When A15 V3Ir in Pm-3n is calculated with RPBE, the density of states within about 0.2 eV of the Fermi level is 0.686 states/eV per atom.

When ordered Sn0.125Si0.875C in R3m (+4.5% shear, axes [11-20] and [1-100]) is calculated with DFT-PBEsol, the mean distance to the nearest neighbour is 1.892 Å, the shortest distance from Si to its first shell of neighbours is 1.844 Å and the longest distance from Si to its first shell of neighbours is 1.940 Å.

When AgSn3 in Pm-3m is calculated with DFT (r2SCAN) (remark: doubtful), the density of states within about 0.2 eV of the Fermi level is 0.346 states/eV per atom.

When CsNS in Amm2 is calculated with r²SCAN+D4, the volume is 25.6 Å³/atom.

When Ge2O3H2 in R-3 (+2.25% shear, axes [11-20] and [1-100]) is calculated with PBEsol+D3, the calculated smallest direct gap is 4.546 eV.

When Nb4WCN4 in P3m1 is calculated with DFT-PBEsol, the volume is 10.6 Å³/atom.

When cesium manganese iodide (CsMnI3) in P63/mmc is calculated with DFT-PBEsol, the largest spin moment on one atom is 4.351 μB. Measurements on CsMnI3 (P63/mmc) find an ordered moment of 3.7 μB (powder, for Mn, neutron diffraction).

We ran rigid-ion Morse (force field) on Ca2GeO4 in P21/c and found that its shear modulus (Hill average) is 31.95 GPa, its Young's modulus (Hill average) is 82.97 GPa, its Poisson's ratio (Hill average) is 0.298, its longitudinal speed of sound in a polycrystal is 5.592 km/s, its transverse speed of sound in a polycrystal is 2.997 km/s and its elastic Debye temperature is 409.0 K.